According to DFT-PBE, Mg2C2O3Te3 (C2) (remark: doubtful) has a mean electronic relative permittivity of 5.615 and a long-wavelength refractive index (mean over directions) of 2.369.

According to DFT-PBE, CsCl-type NaBr (Pm-3m) has a mean electronic relative permittivity of 3.150, a long-wavelength refractive index (mean over directions) of 1.775 and a birefringence (extraordinary less ordinary index) of 0.000. As measured, NaBr (Fm-3m) has an electronic permittivity of 2.59 and a refractive index of 1.6412 (at 589.3 nm).

At the DFT-PBE level, monoclinic NaOH shows a mean electronic relative permittivity of 2.338 and a long-wavelength refractive index (mean over directions) of 1.529. Experimentally, NaOH (orthorhombic, Cmcm) has a refractive index of 1.457 (at 589 nm, least principal value).

At the PBEsol+D3(BJ) level, MgCdTe2 (P3m1) (at 8 GPa) shows a mean electronic relative permittivity of 7.000 and a long-wavelength refractive index (mean over directions) of 2.646.

At the DFT-r2SCAN level, NaTaO3 (R3c) shows a mean electronic relative permittivity of 4.610, a long-wavelength refractive index (mean over directions) of 2.147 and a birefringence (extraordinary less ordinary index) of -0.004.

At the DFT-PBEsol level, C (Fd-3m) shows a mean electronic relative permittivity of 5.873, a long-wavelength refractive index (mean over directions) of 2.424 and a birefringence (extraordinary less ordinary index) of 0.000. Experiment gives C (Fd-3m) an electronic permittivity of 5.66 (diamond, square of optical refractive index) and a refractive index of 2.41 (diamond, at 600 nm). Experiment gives C (graphite, P63/mmc) a size of the birefringence of 0.5 (single crystal).

According to DFT-PBEsol, HfGeO4 (Cmmm) has a mean electronic relative permittivity of 4.686 and a long-wavelength refractive index (mean over directions) of 2.165.

According to DFT-PBE, AlN (F-43m) has a mean electronic relative permittivity of 4.596. Experimentally, it has an electronic permittivity of 4.2 (zinc blende).